SnSSe (space group I4_1md), [110] axis strained uniaxially by +0.5% by hybrid DFT (HSE06) -> theoretical smallest direct gap 1.496 eV
CdMgTe2 (space group P4/mmm) by TM -> density of states within about 0.2 eV of the Fermi energy 0.287 states/eV per atom, average Fermi velocity 3.846 10⁵ m/s
Na3AgBr3I (space group Cm) by DFT (r2SCAN) -> average distance from Ag to its 4 nearest neighbors 2.756 Å, average distance from Na to its 4 nearest neighbors 2.887 Å
Ca2LaP2 (space group R-3m) by rVV10 -> V/N 32.4 A^3/atom
AgCu (space group Pm-3m) by PBEsol+SOC -> density of states within about 0.2 eV of the Fermi energy 0.288 states/eV per atom, average Fermi velocity 12.45 10⁵ m/s, single-crystal elastic constant C11 136.0 GPa, single-crystal elastic constant C12 137.3 GPa, single-crystal elastic constant C44 81.82 GPa
InBiO2 (space group R-3m) by DFT-PBEsol -> lowest q = 0 optical phonon frequency ν_opt (minus sign if imaginary) 52.11 cm⁻¹
Ag2HgSiOTe3 (space group Cm) by HSEsol+SOC -> conduction-band effective mass 0.16 m₀
MgSn3O4 (space group Amm2) by DFT (LDA) -> conduction-band effective mass 0.31 m₀
MgCdHg2Se4 (space group P3m1) by DFT-PBEsol -> lowest q = 0 optical phonon frequency ν_opt (minus sign if imaginary) 19.90 cm⁻¹, lattice thermal conductivity (κxx + κyy + κzz)/3 at 300 K 1.380 W/m·K, κ_lat ⊥ c at 300 K 1.648 W/m·K, κL,c(300 K) 0.846 W/m·K, mean κ_lat of the monoisotopic crystal at T = 300 K 1.399 W/m·K
IrZn2Ge (space group P63/mmc) by r²SCAN+rVV10 (remark: doubtful: it includes the strain energy of another functional's geometry) -> ΔHf -0.28 eV atom⁻¹
Na2TiCrSe4 (space group P2/m) by hybrid DFT (HSE06) -> total magnetic moment per atom 0.50 Bohr magnetons per atom
SrCaAu2P2 (space group P-3m1) by DFT-PBEsol -> lowest q = 0 optical phonon frequency ν_opt (minus sign if imaginary) 59.98 cm⁻¹
Ba3Sr3S2Se4 (space group C2) by DFT-PBEsol -> direction-averaged hole mass mh (harmonic mean) 0.520 m₀, G_VRH 26.47 GPa, E_VRH 66.25 GPa, highest zone-center phonon frequency of the computed cell 197.3 cm⁻¹, ΔE_mix vs. Immm Ba3SSe2 and Immm Sr3SSe2 14.25 meV per atom, Hill-averaged Poisson ratio 0.252
Hf3Pt2 (space group C2/m) by hybrid DFT (HSE06) (remark: doubtful: this method may have relaxed the cell to another structure than the given one) -> density of states within about 0.4 eV of the Fermi energy 0.659 states/eV per atom
Ta4N2PAs (space group P-6m2) by DFT-PBEsol -> V/N 13.4 A^3/atom
sodium zinc arsenate (space group I-4) by DFT-PBEsol -> lowest q = 0 optical phonon frequency ν_opt (minus sign if imaginary) 130.5 cm⁻¹, mean electronic dielectric constant ε∞ 2.857, lattice thermal conductivity (κxx + κyy + κzz)/3 at 300 K 3.181 W/m·K, κ_lat ⊥ c at 300 K 3.475 W/m·K, mean κ_lat of the monoisotopic crystal at T = 300 K 3.189 W/m·K, directionally averaged long-wavelength refractive index 1.690
MoVTe4 (space group P-6m2), -3% uniaxial strain along [1-100] by rVV10 -> total magnetic moment per atom 0.16 Bohr magnetons per atom
Pb2TiNbO6 (space group P4/mmm) by SCAN+rVV10 -> V/N 12.7 A^3/atom
CdHfN2 (space group R-3m), +0.8% biaxial strain in the (0001) plane by hybrid DFT (HSE06) -> V/N 12.7 A^3/atom
Sr2ScSbO6 (space group I4/m), (110) biaxial strain, ε = +1.6% by DFT (r2SCAN) -> V/N 13.3 A^3/atom
Hf4C2AsTe (space group P-6m2) by DFT-PBEsol -> incompressibility 169 GPa
AgAlSe2 (space group P63/mmc) by hybrid DFT (HSE06) -> theoretical energy band gap 1.79 eV; vs observed: AgAlSe2 (I-42d): band gap = 2.55 eV
Rh7Al (space group Fm-3m) by PBEsol+SOC -> theoretical energy band gap 0.00 eV
SrCu2SiS4 (space group I-42m), +3.6% biaxial strain parallel to (001), zero out-of-plane strain by r²SCAN+D3(BJ)-ATM (remark: without LO-TO splitting) -> highest phonon wavenumber at q = 0 (without LO–TO splitting) 492 cm⁻¹
NbAs (space group I41md), +2.4% biaxial strain in the (100) plane by DFT (r2SCAN) (remark: without LO-TO splitting) -> highest phonon wavenumber at q = 0 (without LO–TO splitting) 260 cm⁻¹; vs observed: NbAs (I41md): highest zone-centre phonon = 268 cm⁻¹ (at room temperature, by Raman spectroscopy, on a single crystal)
LiPbAs (space group P4/nmm) by PET-OMAD-S+D3(BJ) (machine-learned potential) -> ΔHf -0.36 eV atom⁻¹
KRhS2 (space group P-3m1) by hybrid DFT (HSE06) -> V/N 20.1 A^3/atom
CaCu5 (space group F-43m) by DFT (r2SCAN) (remark: doubtful: two programs disagree under PBEsol) -> product of resistivity and electron mean free path, averaged over directions 12.32 10⁻¹⁶ Ω m²
TiMo2Ru3 (space group P4/mmm) by DFT-PBEsol -> single-crystal elastic constant C33 386.7 GPa, single-crystal elastic constant C44 118.7 GPa, Hill-averaged Poisson ratio 0.327, longitudinal sound speed in the polycrystalline material 6.345 km s⁻¹, transverse acoustic velocity vT in polycrystalline form 3.220 km s⁻¹, Debye temperature (elastic) 442.6 K
Rb2CdF4 (space group I4/mmm), (001) biaxial strain, ε = +1.6% by DFT (r2SCAN) (remark: without LO-TO splitting) -> highest phonon wavenumber at q = 0 (without LO–TO splitting) 386 cm⁻¹
Mn2CoGa (space group F-43m), (001) biaxial strain, ε = +1.2% by DFT (LDA) (remark: doubtful) -> total magnetic moment per atom 0.51 Bohr magnetons per atom; vs observed: Mn2CoGa (F-43m): net moment = 0.512 μB/atom (at 2 K, by magnetometry, on a single crystal)
KAlH2 (space group Cmcm) by DFT (r2SCAN) -> theoretical smallest direct gap 1.397 eV